DFT results

Pt2SSe3 (P3m1), Sb substituting for Se (site 1 of 3), 1 in 12
functional: PBE+D3(BJ)
cell parameter a: 3.740 Å
c: 9.560 Å
mean dopant–neighbour distance over the 3 closest atoms: 2.640 Å
volumetric strain based on volume per atom: 0.975 %

hexagonal diamond elemental silicon(10-10) surface, H-terminated 10.0 Å slab
functional: DFT-PBEsol
surface energy referenced to the bulk and molecular H2: 0.189 J m⁻²

MoReS2Se2 (Cm), two-dimensional crystal, 1-layer slab
functional: DFT (r2SCAN)
DOS within ~0.2 eV of E_F: 0.459 states/eV per atom

Cs3P2Cl9 (P-3m1), neutral Cs vacancy (V_Cs) (site 2 of 2), supercell size: 28 atoms, reference: pure elements
functional: DFT-PBEsol
formation energy E_f: 4.15 eV

ordered Sn0.2Ge0.8S0.2Te0.8 (R3m)
functional: r²SCAN+rVV10
cell parameter a: 4.154 Å
c: 53.76 Å

Ge5Si3 (Cm), Sb substituting for Si (site 3 of 3), 1 in 12
functional: GFN1-xTB (tight binding)
theoretical maximum bandgap in the neighbourhood of the Fermi energy: 0.347 eV
theoretical energy of the lowest unoccupied state relative to the highest occupied state: 0.000 eV

hieratite (potassium silicofluoride), (110) slab, film thickness 8.6 Å
functional: DFT (r2SCAN)
E_vac − E_VBM: 8.74 eV

3R-molybdenum(IV) sulfide
functional: PBE+D3(BJ)
V/N: 17.2 Å³ per atom
expt.: volume = 17.68 Å³/atom (diffraction)

MnP2GeSe6, neutral Ge on the P site (Ge_P) in a sheet, supercell size: 30 atoms, reference: pure elements
functional: DFT-PBEsol
formation energy E_f: -0.46 eV

BiTeI (P3m1), sheet, 3 layers
functional: PBE+D3(BJ)
mean nearest-neighbour (NN) spacing: 3.115 Å
thickness d from the bottommost to the topmost atom: 17.55 Å
average interlayer spacing: 6.865 Å

LuNi4As2(001) surface (P42/mnm), film thickness 5.6 Å
functional: SevenNet-0 (machine-learned potential)
surface energy: 1.46 J m⁻²

L12 Fe3Ga(111) surface (Pm-3m), film thickness 6.2 Å
functional: DFT-PBEsol
theoretical E_g: 0.00 eV